## ordered Sc0.5Al0.5N [P3m1], -2.4% strain applied along the [11-20] axis
GLLB-SC results
calculated direct gap E_g,dir: 5.723 eV

## TiSiO4 [Cmmm], under biaxial strain of -0.75% in the (001) plane
GGA-PBEsol results
remark: without LO-TO splitting
ω_max(Γ): 864 cm^-1

## HfSSe, sheet
GGA-PBEsol results
CBM depth below vacuum: 5.0 eV

## Ta3W2C5 [I4/mmm], under biaxial strain of -0.8% in the (001) plane
r²SCAN results
N(E) within ~0.2 eV of E_F: 0.316 states/eV per atom

## CSi5N8 [F-43m]
GGA-PBEsol results
lowest zone-centre optic mode frequency (negative when imaginary): 291.2 cm^-1
average electronic part of the relative permittivity: 5.615
long-wavelength refractive index n_∞ averaged over polarisation directions: 2.369
double refraction (n_e − n_o): 0.000

## GdB12 [Fm-3m], -1% strain applied along the [110] axis
GGA-PBEsol results
N(E) within ~0.4 eV of E_F: 0.087 states/eV per atom
spin polarization around the Fermi energy: -17.79 %
highest spin magnetic moment among all atomic sites: 6.714 μB
energy relative to the unstrained structure: 1.265 meV/atom
σ_uniaxial (tensile > 0): -4.946 GPa

## Cs2Zn3N2Te [P6/mmm]
AM05 results
lowest zone-centre optic mode frequency (negative when imaginary): -50.18 cm^-1

## rutile HfO2
WC results
average volume per atom: 13 Å³ per atom
observed: HfO2 (P21/c): volume = 11.53 Å³/atom (diffraction)